First-principles data

rVV10 gives Au₂P₂SSe₃ (P1, #1) a lowest ω_opt(Γ) (< 0 if imaginary) of 49.61 cm^-1.

PBEsol predicts that Hg2Cd2S3Te (R3m) has a lowest ω_opt(Γ) (< 0 if imaginary) of 15.96 cm^-1.

LDA predicts that Co₂Ir₂Ni (Cm, #8) has a magnetic moment of 0.5 μB per atom.

PBEsol gives As₂KPt₂ (I4/mmm, #139) a ρ0 × λ (∥ c) of 109.6 10⁻¹⁶ Ω m².

PBEsol predicts that NaP₃ (R3̄m, #166) has a lowest ω_opt(Γ) (< 0 if imaginary) of 53.25 cm^-1.

PET-OMAD-S (machine-learned potential) predicts that P₂W (Cmc2₁, #36) (+2% biaxial strain in (001), no Poisson relaxation) (remark: without LO-TO splitting) has a highest-frequency Γ mode without LO–TO splitting of 496 cm^-1. When unstrained P2W (Cmc21) is measured, the highest zone-centre phonon is 550 cm⁻¹ (single crystal, Raman scattering).

PBEsol predicts that Ti3In (Pm-3n) has a volume of 17 Å^3/atom.

HSE03 gives TaPd2Ni (P4/mmm) (-2.4% biaxial strain in the (001) plane) a volume of 14 Å^3/atom.

r2SCAN predicts that ClFK (I4/mmm, #139) has a volume of 22 Å^3/atom.

PBEsol predicts that ClIn (Cmcm, #63) (biaxially strained by +1.5% in the (001) plane) (remark: doubtful) has a direction-averaged optical dielectric constant of 7.150 and a polarization-averaged long-wavelength refractive index of 2.674.

SG4 predicts that CoRuTa₄ (I422, #97) has a volume of 16 Å^3/atom.

OFR2 predicts that NbMo2 (Cmcm) has a volume of 16 Å^3/atom.

CAM-B3LYP+SOC gives Al3GaSb2Bi2 (Fmm2) (-1% uniaxial strain along [010]) a computed E_gap of 2.4 eV.

HSE06 predicts that MgIrCuAl (F-43m) has a density of electronic states g(E) within roughly 0.2 eV on either side of the Fermi level of 0.283 states/eV per atom, a mean magnitude of the group velocity on the Fermi surface of 10.08 10⁵ m/s, a GH of 52.81 GPa, a VRH Young's modulus of 141.3 GPa, an elastic modulus C11 of 174.9 GPa and an elastic modulus C12 of 130.7 GPa.

B3PW91 gives In6NP5 (Pmm2) a computed E_gap of 0.7 eV.

r2SCAN+rVV10 gives CHf₂N₂Zr (Imm2, #44) a computed E_gap of 0.0 eV.